Computed values

* Cd1 Cl2 (space group R-3m), under biaxial strain of -1% in the (0001) plane: HSE06@PBE calculated Eg^dir 4.969 eV [experiment: unstrained Cd1 Cl2 (R-3m): band gap 6.4 eV (single crystal, near-normal-incidence reflectance)]